First-principles data

Crystal & Space group & System & experiment & Theory & Remark & Result \\
\hline
CsKZrF$_{6}$ & P312 & -4.5% (10$\bar{1}$0) biaxial strain & - & HSE06+BSE & - & binding energy E$_{bind}$ of the lowest momentum-direct exciton 3.748 eV; first bright exciton energy E$_{X}$ 6.128 eV; BSE refractive index at 589 nm 1.509 \\
delafossite copper(I) aluminate & R$\bar{3}$m & - & volume = 10.04 Å³/atom (diffraction) & rev-vdW-DF2 & - & volume 10.1 A^3/atom \\
K$_{2}$La$_{2}$SSe$_{3}$ & P3m1 & - & - & DFT (PBEsol) & - & static dielectric constant ε$_{0}$ 12.7 \\
Ca$_{2}$CdO$_{3}$ & Immm & - & - & MACE-MPA-0 (machine-learned potential) & - & volume 13.9 A^3/atom \\
C15 TiCo$_{2}$ & - & - & - & DFT (PBEsol) & without LO-TO splitting & highest Γ-point phonon frequency 393 cm^-1 \\
Ba$_{2}$AuSb & Amm2 & - & - & PET-OMat-S (machine-learned potential) & - & lowest q = 0 optical phonon frequency ν$_{opt}$ (minus sign if imaginary) 30.83 cm^-1 \\
Pb$_{3}$ZnS$_{2}$Te$_{2}$ & R3m & - & - & N12 & doubtful: it includes the strain energy of another functional's geometry & E$_{f}$ -0.26 eV per atom \\
Ta & Pm-3n & - & Ta (P-421m): volume = 18.44 Å³/atom (295 K, diffraction) & HSE06 hybrid DFT & - & volume 18.5 A^3/atom \\
BeHgSn$_{2}$As$_{4}$ & I$\bar{4}$ & - & - & PET-OMat-S+D3(BJ) (machine-learned potential) & without LO-TO splitting & highest Γ-point phonon frequency 499 cm^-1 \\
NbZr2TiN2 & Amm2 & - & - & SevenNet-0 (machine-learned potential) & without LO-TO splitting & highest Γ-point phonon frequency 548 cm^-1 \\
SrO$_{3}$ & Aea2 & - & - & DFT (PBEsol) & - & reciprocal of the direction-averaged inverse hole effective mass 2.023 m_e; Voigt–Reuss–Hill shear modulus 18.20 GPa; Hill Young's modulus E$_{H}$ 49.87 GPa; ν$_{H}$ 0.370; longitudinal wave speed c$_{L}$ in a polycrystal 4.706 km s⁻¹ \\
TaRhPtPd & I$\bar{4}$m2 & - & - & r2SCAN+SOC & - & near-Fermi-level density of states (DOS, window half-width ≈ 0.2 eV) 0.563 states/eV per atom; average Fermi velocity 3.976 10⁵ m/s \\
TaTiPd$_{4}$Zn$_{2}$ & Cmmm & - & - & r2SCAN meta-GGA & - & mean nearest-neighbour (NN) distance of tantalum for a coordination number of 12 2.758 Å \\
Sn3PtS6Se2 & P3m1 & -1.2% uniaxial strain along [11-20] & - & HSE12 & - & calculated E$_{g}$^dir 2.452 eV \\
TiIrGeSi & P4mm & - & - & PET-OMat-S (machine-learned potential) & - & E$_{f}$ -0.38 eV per atom \\
Fr$_{2}$NbSeBr$_{5}$ & I4mm & - & - & DFT (PBEsol) & doubtful & reciprocal of the direction-averaged inverse hole effective mass 1.977 m_e \\